Simulation summary

At the LDA level, a two-dimensional crystal of ordered CrCl1.5Br1.5 in R3, #146 (number of layers: 2) (remark: doubtful) shows a VBM depth below vacuum of 5.89 eV.
According to PBEsol, ordered TiSi0.5Ge0.5 in P2_1/m, #11 has a shortest nearest-neighbor distance of 2.391 Å.
At the PBE+D3(BJ) level, cadmium oxide(001) in Fm-3m, #225 (21.2 Å thick film) shows a DOS within ~0.2 eV of EF of 0.044 states/eV per atom.
According to PBEsol, In2Al2S5O(100) in C2, #5 (4.5 Å thick film) has an average nearest-neighbor distance of 2.265 Å, a film thickness (nucleus to nucleus) of 3.278 Å and a shortest nearest-neighbor distance of 1.941 Å.
According to MACE-MPA-0 (machine-learned potential), BaSrNbTiO6 in P4/nmm, #129 has a B0 of 164 GPa.
At the HSE06@PBE level, the (11-20) facet of gallium aluminum antimonide (GaAl2Sb3) in P3m1, #156 (4.4 Å thick film) shows a calculated direct gap Eg,dir of 1.935 eV.
According to PBE, a neutral vacant Hf site (VHf) in B1 hafnium carbide (32-atom supercell) has a DOS within ~0.4 eV of EF of 0.247 states/eV per atom.
At the PBE level, rocksalt sodium chloride(110) (10.1 Å thick film) shows an average nearest-neighbor distance of 2.766 Å, a film thickness (nucleus to nucleus) of 8.062 Å and a shortest nearest-neighbor distance of 2.714 Å.
At the PBE level, the (010) surface of CdHgZnTe3 in Imm2 (9.2 Å film) shows a VBM depth below vacuum of 5.12 eV.
At the HSEsol level, a neutral vacant N site (VN) (site 3 of 4) in gallium yttrium nitride (GaY3N4) in P3m1, #156 (32-atom supercell) shows a calculated maximum gap around the Fermi energy of 0.454 eV and a calculated HOMO-LUMO gap of 0.000 eV.
According to MACE-MPA-0 (machine-learned potential), the (110) surface of PtNiSi in F-43m (5.8 Å film) has a surface energy of 1.49 J/m2.
According to r2SCAN, the (001) surface of MoAlB MAB phase in Cmcm (7.7 Å film) has a surface energy of 2.96 J/m2.
At the PET-OMat-S (machine-learned potential) level, In2Al5Ga in Fmmm shows a modulus of rigidity (Hill average) of 9.66 GPa, an E_Hill of 27.18 GPa and a maximum zone-centre phonon frequency ω_max of the modelled cell of 267.6 cm⁻¹.
At the PBEsol level, a Hf substitutional on Ta (HfTa) (site 2 of 2) in titanium niobium tantalum carbide (Ti2NbTa2C5) in R3m, #160 (doped with 25% hafnium) shows a DOS within ~0.4 eV of EF of 0.285 states/eV per atom.
At the PBEsol level, the (10-10) facet of RhPt intermetallic in R-3m, #166 (4.7 Å thick film) shows an average nearest-neighbor distance of 2.565 Å, a film thickness (nucleus to nucleus) of 4.171 Å and a shortest nearest-neighbor distance of 2.528 Å.
According to PBE, Fe2SiP(010) in Pmc2_1, #26 (17.7 Å thick film) (remark: doubtful) has a work function φ of 3.90 eV.
At the PET-OMat-S+D3(BJ) (machine-learned potential) level, a neutral vacant P site (VP) in Al2GaB3N3P3 in P31m, #157 (36-atom simulation cell, with respect to the elemental phases) shows an E_form of 5.76 eV.
According to rev-vdW-DF2, ordered GeS0.5Se0.5 in P2_1/m, #11 has a calculated direct gap Eg,dir of 1.108 eV. In experiments on GeS0.5Se0.5 (alloy, Pnma), the smallest direct gap is 1.38 eV (polarised absorption and photoreflectance).
At the LAK level, ordered Ba0.5Sr0.5TiTe3 in P-6m2, #187 shows a calculated bandgap of 0.00 eV.
At the r2SCAN level, MgAl5 intermetallic in P2/m, #10 shows a calculated bandgap of 0.00 eV.
According to PBE, a neutral vacant N site (VN) (site 4 of 4) in gallium aluminum nitride (GaAl5N6) in R3, #146 (48-atom supercell) has a cell spin magnetic moment of 0.999 μ_B and a maximum site-projected spin moment of 0.185 μ_B.
At the PBE+D3(BJ) level, molybdenum rhenium sulfide (MoReS4) in Pm, #6 shows a lattice parameter a of 5.464 Å, a lattice parameter b of 3.114 Å, a lattice constant c of 6.271 Å, a crystallographic density Dx of 6.672 g/cm^3, an average nearest-neighbor distance of 2.386 Å and a cell angle beta (conventional cell) of 106.8 degrees.
According to PBE, CsPbBr2Cl in P4/mmm, #123 has a crystallographic density Dx of 4.298 g/cm^3, an average nearest-neighbor distance of 3.175 Å, a lattice parameter a of 6.019 Å, a lattice constant c of 5.710 Å, a mean Br–neighbor distance (2 nearest neighbors) of 3.009 Å and a mean Cl–neighbor distance (2 nearest neighbors) of 2.855 Å.
At the PBEsol level, SrAg2 intermetallic in Imma, #74 shows a lattice parameter a of 4.748 Å, a lattice parameter b of 7.565 Å, a lattice constant c of 8.191 Å, a crystallographic density Dx of 6.850 g/cm^3, an average nearest-neighbor distance of 2.940 Å and a shortest nearest-neighbor distance of 2.775 Å. In experiments on SrAg2 (Imma), a = 4.817, b = 7.71, c = 8.263 Å (diffraction, on the paper's own axes).